ordered Hf0.25Zr0.75N (#164), at 4 GPa | DFT (PBEsol) | volume per atom: 11.5 Å3/atom
WVSe4 (#187) | PBE+D3(BJ) | volume per atom: 19.6 Å3/atom
Al3ScO6 (#146), uniaxial [0001] strain of +1.2% | DFT (r2SCAN) | volume per atom: 9.3 Å3/atom
Mg3SeTe2 (#21) | PET-OMat-S (machine-learned potential) | volume per atom: 28.1 Å3/atom
Si-I | DFT (PBEsol) | volume per atom: 20.1 Å3/atom [experiment: volume = 20.02 Å³/atom (diffraction)]
VWSi4 (#123) | DFT (PBEsol) | volume per atom: 13.0 Å3/atom
LaMn2F11 (I4/mcm) | PBE+U | volume per atom: 14.3 Å3/atom
Zn2SnGeO6 (R3) | AM05 | volume per atom: 10.6 Å3/atom